Relaxed structures from a DFT study of interstitial Pd in MgAl2O4 (Fd-3m)

They can include metastable forms and reference structures, such as a clean host or a free molecule. Learned potentials proposed many of the starting structures, and made any amorphous part.

A periodic cell (Al24Mg12O48Pd, charge -2), relaxed in r2SCAN with forces of up to 0.15 eV/Å left:
85
Lattice="-8.0847 -4.0424 4.0424 -4.0424 4.0424 8.0847 -4.0424 8.0847 -4.0424" pbc="T T T"
Al -3.999 6.138 -2.108
O -5.891 6.36 -2.136
O -6.352 4.384 -0.813
O -4.175 6.181 -0.208
O -5.987 7.981 -0.193
Al -2.103 2.099 -0.129
O -9.939 3.946 -0.122
Al -8.015 4.037 -0.119
Al -6.071 6.055 -0.15
O -7.994 5.995 0.101
Pd -5.091 3.056 0.434
Mg -6.913 1.168 1.012
Mg -3.209 4.918 1.003
Mg -11.075 5.088 0.959
Mg -7.047 9.02 1.051
Al -2.029 0.087 1.921
O -3.965 0.182 1.856
O -10.138 1.975 1.855
O -2.204 1.969 1.867
O -7.934 4.156 1.891
O -6.177 5.941 1.871
Al -9.993 0.078 1.974
Al -8.06 6.036 2.004
O -12.207 4 2.066
Al -10.129 8.041 2.124
O -8.084 0.009 2.167
O -9.972 6.142 2.159
O -8.194 7.939 2.164
Al -4.109 2.065 2.252
Al -6.054 4.035 2.295
O -4.122 4.112 2.534
O -6.113 2.051 2.556
Mg -5.055 -0.915 3.048
Mg -5.01 6.989 3.043
Mg -8.995 2.982 3.053
O -9.985 -0.059 3.898
O -8.191 -1.857 3.954
Al -12.156 4.01 3.97
Al -10.143 5.949 3.985
O -8.181 6.156 3.994
O -9.961 7.914 4.046
Al -7.979 8.114 3.987
Al -8.079 0.01 4.089
O -4.161 2.133 4.137
O -10.249 4.058 4.072
O -12.071 5.893 4.072
O -6.085 8.225 4.078
O -7.899 10.035 4.074
O -6.004 3.967 4.206
O -6.169 0.062 4.309
O -8.018 1.849 4.294
Al -6.103 2.016 4.295
Al -4.067 4.099 4.271
Mg -11.118 9.095 5.167
Mg -7.145 5.123 5.341
O -10.332 5.791 5.82
O -7.827 8.321 5.823
O -12.087 4.072 5.875
Al -10.174 3.92 6.009
Al -12.178 6.009 5.996
O -12.358 7.892 6.021
O -7.991 0.051 6.053
O -6.201 1.848 6.125
Al -8.179 1.927 6.143
O -8.303 3.736 6.069
O -3.908 4.203 6.096
O -5.773 6.306 6.062
Al -14.152 8.088 6.088
O -10.103 2.017 6.2
O -14.062 6.137 6.165
Mg -9.147 7.121 6.304
Mg -9.193 -1.008 7.114
Mg -5.072 3.053 7.133
O -7.824 5.804 7.224
O -10.032 3.913 7.931
O -12.208 6.174 7.909
O -8.227 2.121 8.021
Al -8.14 4.118 7.966
Al -10.12 2.017 8.123
O -6.191 4.239 8.134
Al -14.085 6.082 8.051
O -10.243 0.117 8.288
O -11.974 1.978 8.314
O -10.177 1.946 10.06
Al -12.048 2.134 10.155

A periodic cell (Al24Mg12O48Pd, charge +1, atomic moments summing to 1 μB), relaxed in r2SCAN with forces of up to 0.20 eV/Å left:
85
Lattice="-8.0847 -4.0424 4.0424 -4.0424 4.0424 8.0847 -4.0424 8.0847 -4.0424" pbc="T T T"
Al -3.957 6.056 -2.045
Al -6.044 8.038 -2.041
O -5.929 6.014 -1.94
O -9.945 3.924 -0.135
O -4.139 6.155 -0.138
O -5.948 7.931 -0.144
Al -1.954 1.98 0.026
Al -8.089 4.073 0.019
Al -6.043 6.088 0.032
O -6.18 4.248 0.119
O -7.969 5.969 0.124
O -3.751 1.819 0.208
Mg -11.084 5.015 1.015
Mg -7.032 9.073 1.007
Mg -7.156 0.93 1.133
O -3.913 0.034 1.921
O -10.146 1.887 1.893
O -7.956 4.146 1.915
O -6.158 5.962 1.931
O -2.081 1.841 1.952
Al -8.06 6.068 2.02
Al -10.098 8.092 2.032
Al -3.991 1.967 2.087
O -12.228 3.873 2.091
Al -6.054 4.04 2.083
O -9.985 6.188 2.113
O -8.186 7.988 2.136
O -8.203 -0.179 2.186
O -5.972 2.086 2.246
O -4.158 3.886 2.156
Mg -9.051 2.998 3.031
Mg -5.004 7.049 3.028
Mg -5.068 -1.015 3.057
Al -10.108 6.003 3.946
O -8.183 6.172 3.904
O -8.159 -1.954 3.96
O -9.966 -0.15 3.963
O -4.13 2.112 3.977
O -5.948 3.929 3.982
Al -12.115 4.01 3.996
O -9.978 7.987 4.031
Al -7.993 8.077 4
Al -8.074 -0.033 4.08
Al -6.056 2.01 4.097
Al -4.036 4.02 4.064
O -10.219 4.11 4.076
O -12.039 5.91 4.07
O -6.103 8.18 4.138
O -7.903 9.985 4.125
O -6.17 0.096 4.188
O -7.972 1.884 4.171
Mg -11.254 9.23 4.896
Mg -11.155 0.941 5.019
Mg -7.091 5.076 5.081
O -10.275 5.927 5.758
O -12.025 4.13 5.905
O -7.909 8.198 5.907
O -7.962 0.108 5.989
O -6.184 1.902 5.99
Al -8.124 2.02 6.028
Al -10.123 4.002 5.992
O -3.894 4.131 5.963
Al -12.142 6.02 5.978
Al -14.126 8.085 6.047
O -10.045 2.111 6.131
O -8.232 3.936 6.15
O -12.102 7.972 6.147
Al -6.053 8.03 6.092
O -5.924 6.128 6.2
O -13.992 6.181 6.152
Mg -9.751 7.862 6.199
Mg -9.105 -1.021 7.055
Mg -5.004 3.002 7.062
O -8.278 2.175 7.895
O -12.168 6.175 7.944
Pd -9.718 6.261 7.882
O -10.039 3.931 7.953
Al -10.145 2.015 8.052
Al -8.045 4.015 8.069
Al -14.098 6.043 8.072
O -10.19 0.106 8.194
O -12.01 1.886 8.209
O -6.136 4.058 8.204
O -10.187 1.898 9.986
Al -12.115 1.979 10.127

A periodic cell (Al24Mg12O48Pd, charge +3, atomic moments summing to 1 μB), relaxed in r2SCAN with forces of up to 0.10 eV/Å left:
85
Lattice="-8.0847 -4.0424 4.0424 -4.0424 4.0424 8.0847 -4.0424 8.0847 -4.0424" pbc="T T T"
Al -2.031 3.987 -1.975
Al -3.946 6.083 -2.039
Al -6.048 8.064 -2.037
O -5.927 6.028 -1.932
Pd -5.85 2.143 -0.114
O -9.912 3.905 -0.117
O -4.122 6.182 -0.136
O -5.93 7.977 -0.143
Al -1.984 2.011 0.014
Al -8.081 4.106 0.015
Al -6.007 6.129 0.015
O -6.101 4.138 0.087
O -7.907 5.957 0.104
O -3.926 1.878 0.181
Mg -11.071 5.024 1.018
Mg -7.029 9.097 1.021
Mg -7.259 0.885 1.252
O -3.918 0.066 1.92
O -10.12 1.907 1.881
O -2.13 1.876 1.913
O -7.919 4.161 1.898
O -6.121 5.956 1.894
Al -8.043 6.089 2.013
Al -10.091 8.104 2.028
Al -3.985 1.986 2.12
O -5.957 2.115 2.131
O -12.23 3.902 2.094
Al -6.034 4.087 2.118
O -9.962 6.203 2.105
O -8.175 7.998 2.133
O -8.252 -0.227 2.239
O -4.155 3.901 2.18
Mg -9.047 3.04 3.029
Mg -4.991 7.067 3.019
Mg -5.048 -1.013 3.064
Al -10.066 6.042 3.949
O -8.159 6.188 3.899
O -8.181 -1.965 3.987
O -9.998 -0.144 3.983
O -4.163 2.104 3.978
O -5.959 3.914 3.979
Al -12.099 4.04 3.998
O -9.965 7.992 4.041
Al -7.984 8.09 3.998
Al -8.096 -0.045 4.111
Al -6.069 2.01 4.117
Al -4.044 4.012 4.083
O -10.192 4.16 4.101
O -11.984 5.949 4.097
O -6.081 8.207 4.141
O -7.924 10.004 4.132
O -6.178 0.113 4.17
O -7.975 1.89 4.155
Mg -11.262 9.244 4.879
Mg -11.158 0.966 5.044
Mg -7.096 5.071 5.08
O -11.988 4.17 5.917
O -10.194 5.982 5.863
O -7.901 8.218 5.912
O -7.967 0.125 6.002
O -6.197 1.911 6.008
Al -8.122 2.032 6.033
Al -10.103 4.007 5.973
O -3.891 4.124 5.976
Al -12.127 6.049 5.961
Al -14.121 8.083 6.064
O -10.064 2.147 6.186
O -8.23 3.935 6.158
O -5.957 6.121 6.216
O -13.956 6.177 6.194
Mg -9.736 7.927 6.178
O -12.085 7.984 6.155
Mg -9.096 -1.037 7.044
Mg -5.033 3.03 7.078
O -8.331 2.207 7.926
O -11.99 6.205 7.943
O -10.003 4.148 7.96
Al -10.155 1.925 8.071
Al -8.046 4.021 8.077
Al -14.158 6.052 8.079
O -10.193 0.063 8.21
O -12.004 1.9 8.226
O -6.186 4.117 8.199
O -10.188 1.903 9.991
Al -12.135 1.96 10.158

A periodic cell (Al24Mg12O48Pd, charge +3, atomic moments summing to 1 μB), relaxed in r2SCAN with forces of up to 0.16 eV/Å left:
85
Lattice="-8.0847 -4.0424 4.0424 -4.0424 4.0424 8.0847 -4.0424 8.0847 -4.0424" pbc="T T T"
Al -4.041 6.062 -1.985
O -5.958 6.204 -1.859
O -4.173 6.228 -0.073
Al -2.068 1.989 0.008
O -9.979 3.979 -0.044
Al -8.081 4.048 0.047
Al -6.037 6.045 0.015
O -6.108 8.043 -0.016
O -3.991 1.824 0.147
O -6.175 4.2 0.144
O -7.969 6.125 0.154
Mg -11.151 5.057 1.049
Mg -7.089 0.996 1.053
O -10.217 1.897 1.937
O -2.176 1.875 1.903
O -7.95 4.201 1.938
O -6.127 6.043 1.944
Mg -6.107 8.44 1.924
Al -2.017 0.001 2.014
Al -4.073 2.05 1.998
Al -6.045 4.051 2.047
O -7.977 7.995 1.989
O -8.222 -0.163 2.136
O -5.966 2.149 2.128
Al -8.049 6.047 2.086
O -3.946 0.096 2.224
O -4.157 3.912 2.165
O -12.271 3.957 2.192
O -9.953 6.086 2.215
Mg -5.183 -1.273 2.885
Mg -9.1 3.047 3.032
Mg -4.908 6.886 3.221
O -10.092 -0.151 3.913
O -5.963 3.919 3.946
O -8.156 6.216 3.949
O -8.218 -1.922 3.959
Al -8.235 -0.025 4.028
O -5.939 0.137 4.042
Al -6.154 2.065 4.003
O -4.175 2.055 3.969
O -8.004 1.85 4.102
Al -4.029 3.943 4.115
Al -12.067 4.069 4.051
Al -10.081 6.044 4.129
O -9.943 7.943 4.111
Al -8.075 8.097 4.137
O -6.149 8.191 4.066
Al -3.918 0.311 4.195
O -10.213 4.14 4.212
O -11.994 5.959 4.205
O -7.971 9.984 4.196
Mg -11.143 0.992 5.064
Mg -7.099 5.018 5.074
Mg -11.121 9.12 5.092
O -8.245 0.129 5.885
O -6.292 1.979 5.926
Al -8.194 2.001 6.047
O -3.971 4.062 6.013
O -12.152 4.153 6.001
O -10.223 5.918 6.028
O -7.96 8.185 5.994
Pd -6.128 -0.007 6.113
Al -10.146 4.023 6.121
Al -12.079 6.157 6.124
Al -14.188 8.021 6.084
Al -6.077 8.056 6.08
O -10.085 2.137 6.203
O -8.249 3.899 6.163
O -5.983 6.132 6.185
O -12.225 8.037 6.245
O -13.98 6.217 6.267
Mg -9.148 -1.09 7.112
Mg -5.086 2.969 7.111
Mg -9.101 7.07 7.122
O -8.233 2.104 8.002
O -10.03 3.877 8.032
Al -8.129 3.996 8.024
O -12.213 6.209 8.037
Al -10.128 1.923 8.097
O -10.228 0.021 8.227
O -6.252 4.095 8.235
Al -14.129 6.134 8.165
O -11.997 1.759 8.28
O -10.313 1.779 9.968
Al -12.177 1.926 10.148

A periodic cell (Al52Mg26O104Pd, charge +3, atomic moments summing to 1 μB), relaxed in r2SCAN with forces of up to 0.10 eV/Å left:
183
Lattice="12.1271 4.0424 0 4.0424 0 12.1271 0 -12.1271 4.0424" pbc="T T T"
Mg 9.08 1.031 1.017
O 10.022 -2.161 1.899
O 1.908 -2.128 1.932
O 4.148 0.107 1.924
O 12.229 0.116 1.931
Al 2.008 -4.045 2.03
Al 8.089 -2.018 2.036
Al 6.067 -0.01 2.022
Al 12.131 2.024 2.029
O 3.915 -4.168 2.141
O 6.185 -1.925 2.131
O 7.986 -0.12 2.129
O 10.216 2.137 2.138
Mg 7.056 -5.047 3.015
Mg 3.029 -1.015 3.038
Mg 11.115 -1.012 3.036
O 6.148 -8.218 3.926
O 3.913 -5.978 3.931
O 2.106 -4.17 3.935
O 10.232 -4.174 3.948
O 7.981 -1.921 3.93
O 6.178 -0.117 3.928
O 12.013 2.146 3.939
Al 8.053 -8.11 4.02
Al 2.021 -6.065 4.033
Al 10.059 -6.108 3.99
O 12.005 -5.953 3.969
Al 4.021 -4.052 4.04
Al 12.116 -4.062 3.96
Al 6.057 -2.028 4.039
Al 8.087 -0.004 4.04
Al 10.097 2.026 4.04
O 9.968 -8.009 4.116
O 8.153 -6.196 4.107
O 5.937 -3.945 4.141
O 4.142 -2.137 4.149
O 10.003 0.118 4.147
O 4.146 -10.219 4.165
O 1.855 -8.011 4.179
O 12.208 -2.194 4.167
O 1.894 0.14 4.15
O 8.194 1.914 4.154
Mg 1.039 -11.139 5.043
Mg 5.045 -7.089 5.034
Mg 5.064 1.005 5.035
Mg 13.143 1.019 5.049
Mg 9.086 -3.038 5.051
O 8.151 -8.008 5.935
O 9.884 -6.261 5.857
O 1.895 -6.185 5.939
O 4.12 -3.949 5.939
O 5.941 -2.15 5.944
O 8.2 0.116 5.95
O 10.003 1.927 5.944
O 5.939 -10.222 5.963
Al 2.044 -8.074 6.035
Al 10.063 -8.132 6.027
Al 8.021 -6.1 6.02
Al 6.015 -4.06 6.029
Al 12.122 -1.956 6.017
Al 10.107 0.031 6.043
Al 4.049 -10.121 6.052
Al 4.037 -2.033 6.053
O 10.226 -1.89 6.144
Al 2.051 -0.014 6.068
Al 8.086 2.02 6.059
O 2.12 -9.969 6.192
O 3.904 -8.173 6.205
O 12.002 -8.154 6.185
O 6.148 -5.982 6.174
O 7.956 -4.176 6.161
O 12.248 -3.921 6.246
O 2.127 -1.895 6.162
O 3.941 -0.098 6.17
O 12.029 -0.106 6.179
Mg 11.009 -5.312 6.883
Mg 7.066 -1.015 7.035
Mg 7.064 -9.117 7.078
Mg 3.013 -5.068 7.088
O 6.091 -4.172 7.933
O 3.91 -9.953 7.985
O 10.216 -8.159 7.966
O 1.981 -8.135 8.04
O 7.977 -5.931 7.97
Al 7.932 -4.036 8.037
O 3.927 -1.918 7.962
Al 10.052 -1.948 8.021
O 12.031 -1.941 7.981
O 10.231 -0.103 7.958
Al 2.045 -10.142 8.062
Al 4.103 -8.075 8.067
Al 12.114 -8.111 8.076
Al 6.047 -6.073 8.08
O 10.301 -3.883 8.061
O 8.207 -2.178 8.117
Al 4.079 -0.054 8.108
Al 12.152 0.012 8.099
Al 14.145 2.025 8.081
O 5.948 -7.99 8.227
O 4.142 -6.195 8.216
O 12.245 -6.031 8.195
Al 12.27 -3.691 8.201
O 5.991 0.071 8.215
O 14.042 0.117 8.19
O 12.24 1.916 8.181
Mg 9.064 -7.086 9.097
Mg 5.049 -3.011 9.091
Mg 9.098 1.006 9.094
O 7.957 -3.896 9.892
O 9.931 -2.049 9.942
O 4.014 -7.991 10.013
O 12.26 -7.943 9.976
O 5.934 -6.202 10.007
O 14.085 -6.099 9.99
O 12.256 -4.138 10.024
Mg 14.12 -3.673 9.979
O 4.167 0.076 10.031
O 12.235 0.112 9.988
O 14.032 1.915 9.983
Al 6.071 -8.102 10.133
Al 12.168 -6.094 10.126
Al 4.085 -5.965 10.132
Pd 10.074 -4.037 10.117
Al 8.021 -2.011 10.088
Al 6.073 -0.011 10.127
Al 14.146 0.022 10.102
Al 12.118 2.02 10.098
O 6.153 -9.997 10.226
O 7.965 -8.197 10.222
O 3.952 -4.106 10.233
O 6.151 -1.897 10.222
O 7.978 -0.123 10.208
O 10.206 2.119 10.211
O 10.268 -6.029 10.251
O 14.305 -1.842 10.253
Mg 11.125 -9.092 11.108
Mg 7.037 -5.061 11.142
Mg 11.14 -1.014 11.114
Mg 15.155 2.998 11.119
Mg 3.185 -9.315 11.273
O 7.985 -9.999 12.012
O 6.156 -8.214 12.018
O 14.272 -8.171 12.007
O 3.955 -5.922 12.036
O 12.071 -5.912 11.99
O 7.976 -1.935 12
O 6.198 -0.123 12.033
O 14.264 -0.07 12.036
O 12.001 2.118 12.007
Al 8.088 -8.088 12.127
O 14.081 -3.938 12.101
Al 6.063 -2.023 12.144
Al 8.096 -0.016 12.127
Al 10.102 2.004 12.122
Al 6.114 -10.146 12.158
O 10.006 -7.977 12.234
O 8.204 -6.167 12.226
Al 10.114 -6.094 12.172
O 10.273 -4.18 12.153
Al 4.049 -4.008 12.151
Al 12.153 -4.037 12.192
O 12.258 -2.157 12.235
Al 14.176 -1.936 12.163
O 9.996 0.093 12.241
O 4.248 -10.314 12.325
O 5.949 -3.925 12.257
O 4.155 -2.116 12.264
Mg 5.063 -7.07 13.131
Mg 13.13 -7.1 13.148
Mg 9.062 -3.021 13.173
O 8.183 -7.977 14.026
O 9.994 -6.19 14.044
O 12.296 -3.951 14.043
O 5.98 -10.238 14.079
Al 8.075 -6.071 14.149
Al 14.175 -4.055 14.149
Al 4.076 -10.163 14.186
O 3.939 -8.223 14.228
O 11.997 -8.205 14.245
Al 10.094 -8.106 14.152
O 14.276 -5.96 14.231
O 6.159 -5.969 14.268
Mg 7.087 -9.095 15.168

A periodic cell (Al24Mg12O48Pd, charge +1, atomic moments summing to 1 μB), relaxed in r2SCAN:
85
Lattice="-8.0847 -4.0424 4.0424 -4.0424 4.0424 8.0847 -4.0424 8.0847 -4.0424" pbc="T T T"
Al -6.03 8.057 -1.992
Al -3.964 6.041 -1.875
O -5.902 6.154 -1.868
O -9.93 3.919 -0.071
O -5.945 7.971 -0.07
Al -8.048 4.051 0.012
Al -6.049 6.071 0.034
O -4.129 6.168 -0.028
Al -2.022 2.024 0.083
O -6.152 4.165 0.149
O -7.953 5.953 0.117
O -3.937 1.911 0.167
Mg -7.056 0.982 1.048
Mg -11.149 4.979 0.987
Mg -7.064 9.125 1.034
O -3.922 0.095 1.949
O -7.956 4.174 1.946
O -6.181 5.965 1.949
O -10.098 1.827 2.036
O -2.123 1.898 1.961
Al -6.056 4.071 2.041
Al -8.111 6.075 1.979
O -8.191 -0.168 2.137
Al -10.083 -0.042 2.055
Al -4.032 2.012 2.06
O -5.962 2.158 2.144
O -10.041 6.155 2.097
O -8.216 7.975 2.103
O -12.207 3.921 2.207
O -4.157 3.94 2.167
Mg -5.003 7.057 3.031
Mg -5.036 -1.028 3.056
Mg -9.084 3.062 3.052
Pd -8.99 10.188 3.119
O -8.287 6.246 3.847
O -8.2 -1.933 3.938
O -10.001 -0.168 3.948
O -4.176 2.138 3.947
O -10.027 7.98 3.92
Al -8.096 -0.026 4.042
Al -6.102 1.996 3.98
O -5.966 3.973 4.042
Al -3.992 4.044 4.042
Al -10.155 6.078 4.027
O -6.189 0.093 4.136
O -8.023 1.871 4.112
Al -12.124 4.05 4.089
Al -8.028 8.054 4.106
O -10.19 4.177 4.181
O -12.017 5.952 4.183
O -6.123 8.107 4.197
O -7.682 9.97 4.453
Mg -7.251 5.21 4.883
Mg -11.088 0.983 5.082
Mg -11.1 9.125 5.071
O -6.339 1.983 5.794
O -7.999 0.094 5.95
Al -6.109 -0.068 6.026
Al -8.154 1.997 6.034
O -11.985 4.167 5.985
O -3.918 4.169 5.95
O -10.184 5.964 5.957
O -7.94 8.11 6.01
Al -10.095 4.07 6.08
Al -12.101 6.074 6.087
Al -14.127 8.056 6.107
O -9.99 2.16 6.175
O -8.087 3.974 6.172
O -5.962 6.027 6.175
O -14.003 6.153 6.233
O -12.204 7.972 6.191
Mg -5.86 3.991 6.286
Mg -9.079 -1.026 7.104
Mg -9.104 7.059 7.133
O -8.188 2.137 7.961
O -9.968 3.942 7.979
O -12.162 6.167 8.008
Al -10.077 2.012 8.105
Al -8.093 4.043 8.148
O -10.189 0.097 8.216
O -11.97 1.911 8.201
O -6.186 4.17 8.222
Al -14.009 6.04 8.171
O -10.179 1.895 10.012
Al -12.057 2.024 10.116

A periodic cell (Al24Mg12O48Pd, charge +4), relaxed in HSE06 with forces of up to 0.31 eV/Å left:
85
Lattice="-8.0847 -4.0424 4.0424 -4.0424 4.0424 8.0847 -4.0424 8.0847 -4.0424" pbc="T T T"
Al -2.033 4.019 -1.984
Al -4.052 6.069 -1.97
O -5.97 6.205 -1.856
O -4.188 6.23 -0.064
Al -2.064 1.987 0.015
O -9.983 3.973 -0.047
Al -8.088 4.026 0.044
Al -6.051 6.049 0.018
O -6.123 8.051 0.001
O -3.99 1.827 0.15
O -6.189 4.204 0.158
O -7.974 6.13 0.166
Mg -7.082 0.985 1.038
Mg -11.159 5.041 1.043
O -10.226 1.884 1.944
O -2.176 1.879 1.908
O -7.963 4.19 1.942
Mg -6.157 8.429 1.942
Al -2.018 0 2.008
Al -4.077 2.062 1.992
Al -6.056 4.049 2.049
O -6.167 6.077 1.954
O -8.114 8.024 1.97
O -8.216 -0.16 2.137
O -5.975 2.14 2.137
Al -8.064 6.021 2.081
O -3.96 0.099 2.241
O -4.172 3.918 2.164
O -12.279 3.959 2.201
O -9.966 6.126 2.187
Mg -5.185 -1.297 2.901
Mg -9.098 3.023 3.044
Mg -4.911 6.893 3.221
O -5.968 3.932 3.946
O -8.186 6.233 3.943
O -8.209 -1.918 3.957
O -10.053 -0.144 3.955
Al -8.207 -0.033 4.01
Al -6.146 2.092 3.999
O -4.186 2.063 3.962
O -9.976 7.972 3.996
O -5.954 0.121 4.107
Al -3.891 0.328 4.138
O -7.991 1.833 4.133
Al -4.023 3.957 4.108
Al -12.075 4.063 4.063
Al -10.097 6.03 4.119
O -6.179 8.188 4.056
O -10.215 4.136 4.204
O -11.991 5.948 4.206
Al -8.08 8.097 4.181
O -7.982 9.976 4.212
Mg -11.159 1 5.065
Mg -7.098 5.047 5.069
Mg -11.131 9.124 5.094
O -8.017 0.08 5.934
O -6.244 1.953 5.925
O -12.151 4.148 6.001
O -3.968 4.068 6.003
O -10.223 5.927 6.009
O -7.976 8.183 6.015
Pd -6.073 0.002 6.076
Al -8.157 2.022 6.056
Al -10.136 4.016 6.11
Al -12.089 6.14 6.127
Al -14.188 8.015 6.077
O -10.036 2.105 6.189
O -8.23 3.903 6.152
O -5.982 6.151 6.196
O -12.226 8.024 6.24
O -13.993 6.206 6.266
Mg -9.134 -1.105 7.12
Mg -5.068 2.986 7.122
Mg -9.121 7.064 7.141
O -8.218 2.112 7.989
O -10.02 3.873 8.009
Al -8.125 4.005 8.009
O -12.218 6.196 8.039
Al -10.118 1.922 8.089
O -10.218 0.023 8.212
O -6.253 4.099 8.237
Al -14.133 6.132 8.168
O -11.988 1.769 8.27
O -10.306 1.78 9.957
Al -12.172 1.926 10.14

A periodic cell (Al24Mg12O48Pd, charge +3, net moment 1 μB), relaxed in HSE06 with forces of up to 0.11 eV/Å left:
85
Lattice="-8.0847 -4.0424 4.0424 -4.0424 4.0424 8.0847 -4.0424 8.0847 -4.0424" pbc="T T T"
Al -4.054 5.99 -1.962
Al -6.043 7.948 -1.988
O -5.933 6.075 -1.878
O -9.965 3.842 -0.071
O -4.133 6.07 -0.066
O -5.913 7.835 -0.092
Al -8.062 3.972 0.05
Al -2.03 1.99 0.113
O -7.968 5.879 0.149
Al -6.056 5.982 0.05
O -3.93 1.887 0.188
O -6.168 4.08 0.177
Mg -6.294 9.607 0.301
Mg -11.14 4.943 1.005
Mg -7.064 0.952 1.071
O -10.246 1.828 1.935
O -3.947 0.069 1.989
Al -4.071 1.959 2.037
O -7.974 4.085 1.965
O -6.189 5.884 1.975
Al -8.1 5.989 2.001
Al -10.166 8.002 2.033
O -2.151 1.863 2.138
Al -6.079 4 2.065
O -10.03 6.131 2.11
Pd -8.089 10.011 2.12
O -8.231 -0.168 2.163
O -5.942 2.089 2.213
O -12.218 3.833 2.163
O -4.16 3.856 2.222
O -8.268 8.041 2.183
Mg -9.143 2.981 3.039
Mg -5.051 7.032 3.047
Mg -5.04 -1.053 3.12
O -8.272 6.173 3.86
O -10.075 7.902 3.935
O -8.216 -1.954 3.984
O -10.019 -0.194 3.962
Al -6.153 1.96 4.047
Al -10.161 6.016 4.029
Al -8.104 -0.032 4.051
O -4.155 2.086 4.122
Al -12.092 3.907 4.073
O -5.953 3.882 4.084
Al -4.039 4.044 4.055
Al -8.122 7.997 4.101
O -7.926 9.882 4.09
O -6.203 0.086 4.172
O -8.018 1.886 4.172
O -10.214 4.122 4.181
O -12.144 5.875 4.186
O -6.174 8.084 4.213
Mg -7.208 5.13 4.929
Mg -11.122 0.935 5.108
Mg -11.108 9.06 5.075
O -7.972 0.131 5.927
O -6.205 1.897 5.976
O -3.922 3.976 6.018
O -11.994 4.098 5.985
O -10.193 5.901 5.95
O -7.989 8.112 5.966
Al -8.142 1.989 6.088
Al -10.112 4.004 6.098
Al -12.058 5.999 6.129
Al -6.089 8.013 6.095
Al -14.057 8.069 6.145
O -10.002 2.099 6.217
O -8.073 3.903 6.228
O -5.946 5.951 6.228
O -14.009 6.113 6.204
O -12.2 7.904 6.215
Mg -5.847 3.772 6.514
Mg -8.975 -0.921 7.037
Mg -9.11 7.024 7.122
O -8.22 2.086 8.013
O -9.985 3.9 8.006
O -12.211 6.094 8.014
Al -10.101 1.989 8.136
Al -8.12 4.003 8.194
Al -14.08 5.967 8.163
O -10.21 -0.017 8.261
O -12.004 1.845 8.271
O -6.202 4.149 8.316
O -10.228 1.842 10.057
Al -12.106 2.026 10.171

A periodic cell (Al24Mg12O48Pd, charge +2, net moment 2 μB), relaxed in HSE06:
85
Lattice="-8.0847 -4.0424 4.0424 -4.0424 4.0424 8.0847 -4.0424 8.0847 -4.0424" pbc="T T T"
Al -2.033 4.059 -2.015
Al -4.033 6.083 -2.037
O -6.057 6.195 -1.917
O -9.97 3.954 -0.085
O -4.167 6.201 -0.129
O -6.008 7.997 -0.11
Al -2.043 2.045 -0.006
Al -8.065 4.006 0.042
Al -6.012 6.035 0.029
O -3.957 1.925 0.116
O -6.155 4.158 0.13
O -7.949 5.918 0.097
Mg -11.109 5.093 0.986
Mg -7.052 0.994 1.058
Mg -6.888 9.259 1.162
O -3.941 0.1 1.866
O -10.226 1.93 1.915
O -2.168 1.92 1.919
O -7.962 4.152 1.928
O -6.169 5.96 1.914
Al -1.984 0.045 1.975
Al -4.061 2.079 1.996
Al -6.06 4.046 2.043
O -8.232 -0.088 2.145
O -12.253 3.948 2.126
Al -8.07 6.027 2.065
O -9.97 6.173 2.12
O -8.161 7.99 2.071
Mg -4.387 -1.853 2.182
O -5.952 2.145 2.17
O -4.159 3.946 2.164
Mg -9.11 3.042 3.036
Mg -5.054 7.09 3.042
O -8.237 -1.892 3.949
O -10.038 -0.092 3.941
Pd -4.313 -0.12 3.913
O -8.158 6.175 3.927
O -9.908 7.915 3.867
Al -8.149 0.011 4.049
O -4.164 2.091 3.972
O -5.96 3.936 3.961
Al -12.114 4.07 4.04
Al -10.078 6.036 4.026
Al -8.039 8.088 4.042
Al -6.155 2.077 4.079
Al -4.068 4.072 4.072
O -6.169 8.235 4.138
O -7.979 10.009 4.14
O -6.295 0.176 4.217
O -8.03 1.935 4.188
O -10.222 4.159 4.159
O -12.015 5.984 4.162
Mg -10.938 8.984 4.906
Mg -11.136 1.031 5.064
Mg -7.077 5.054 5.082
O -12.033 4.177 5.944
O -10.204 5.978 5.937
O -7.998 8.225 5.94
O -8.018 0.127 6.004
O -6.223 1.92 6.012
O -3.955 4.152 5.972
Al -6.133 -0.004 6.082
Al -8.123 2.019 6.084
Al -10.123 4.048 6.073
Al -12.073 6.094 6.079
O -10.012 2.132 6.205
O -8.21 3.918 6.19
O -5.98 6.199 6.181
O -13.931 6.278 6.242
O -12.207 8.146 6.174
Mg -9.136 -1.006 7.086
Mg -5.077 3.054 7.085
Mg -9.09 7.09 7.074
O -10.013 3.936 7.968
Al -8.111 4.083 8.042
O -12.182 6.197 7.982
Al -10.186 2.024 8.073
O -8.219 2.126 8.119
Al -14.118 6.101 8.129
O -10.257 0.097 8.216
O -12.056 1.92 8.21
O -6.201 4.175 8.188
O -10.27 1.91 9.989
Al -10.155 0.029 10.132
Al -12.149 2.052 10.132
